Computed values

When PdPt3 [Pm-3m] is calculated with r²SCAN, the highest Γ-point phonon frequency of the simulation cell is 203.8 1/cm and the mixing energy relative to Pd and Pt in the Fm$\bar{3}$m structure is -33.09 meV/atom. When a sheet of Ge4P2BrCl is calculated with r²SCAN (remark: doubtful), the VBM depth below vacuum is 5.53 eV. When L11 PtCu is calculated with AM05 (remark: doubtful: it includes the strain energy of another functional's geometry), the formation enthalpy is -0.13 eV per atom. We ran r²SCAN on C substituting for As (site 5 of 6) in InGa2As3 [P3m1] (1 in 18) and found that its calculated largest energy gap near the Fermi level is 0.381 eV and its calculated ε(lowest unoccupied) − ε(highest occupied) is 0.000 eV. We ran GGA-PBEsol on the (110) facet of L10 CoNi [P4/mmm, #123] (t$_{film}$ = 6.9 Å) and found that its DOS near E$_{F}$ (about ±0.2 eV) is 1.262 states/eV per atom, its electron spin polarization in an energy window around E$_{F}$ is -78.37 % and its maximum site-projected spin moment is 1.942 μB. We ran GGA-PBE on the (110) surface of TiVGe4 [F222] (4.3 Å film) and found that its DOS near E$_{F}$ (about ±0.2 eV) is 0.524 states/eV per atom. We ran GGA-PBEsol on the (11-20) surface of L11 NiCu [R-3m] (3.8 Å film) and found that its DOS near E$_{F}$ (about ±0.2 eV) is 0.998 states/eV per atom, its electron spin polarization in an energy window around E$_{F}$ is -62.65 % and its maximum site-projected spin moment is 0.657 μB. We ran GGA-PBE on P substituting for Sb (site 2 of 5) in AlB4Sb5 [Cm] (1 in 15) and found that its unit-cell edge length a is 6.546 Å, its unit-cell parameter b is 3.778 Å, its c-axis lattice parameter is 16.17 Å, its average of the 4 shortest interatomic distances from the doping site is 2.045 Å and its per-atom volume change ΔV/V$_{0}$ is -3.122 %. When the (11$\bar{2}$0) facet of GaAl$_{2}$P$_{2}$As [P3m1, #156] (t$_{film}$ = 3.9 Å) is calculated with r²SCAN, the EA is 3.68 eV. We ran PBE+D3(BJ) on a free-standing 2D crystal of WMo$_{2}$Re$_{2}$S$_{10}$ [Cm, #8] (layer number N = 1) and found that its calculated direct gap E$_{g}$,dir is 0.552 eV. We ran GGA-PBE on a free-standing 2D crystal of As$_{2}$Sb$_{2}$Se$_{3}$Te$_{3}$ (remark: doubtful) and found that its VBM depth below vacuum is 4.86 eV. We ran vdW-DF-C09 on the (100) facet of Si$_{2}$CGe [Pmn2$_{1}$, #31] (t$_{film}$ = 12.4 Å) and found that its EA is 4.71 eV. We ran GGA-PBE on the (11$\bar{2}$0) facet of ordered In$_{0.25}$Al$_{0.75}$P [P3m1, #156] (t$_{film}$ = 9.9 Å) and found that its surface energy per unit area is 0.68 J m⁻². When CdZnAl$_{4}$O$_{8}$ [C2/m, #12] is calculated with GGA-PBE, the atomic volume is 10.4 A^3/atom. When the (001) facet of zirconium diarsenide [Pnma, #62] (t$_{film}$ = 4.5 Å) is calculated with GGA-PBEsol, the work function is 4.86 eV. Measurements on MnBi2Te4 (R-3m) find an ordered moment of 4.04 μB (for Mn, 10 K, neutron powder diffraction). When MnBi$_{2}$Te$_{4}$ [R$\bar{3}$m, #166] is calculated with PBE+D3(BJ), the maximum site-projected spin moment is 4.061 μB.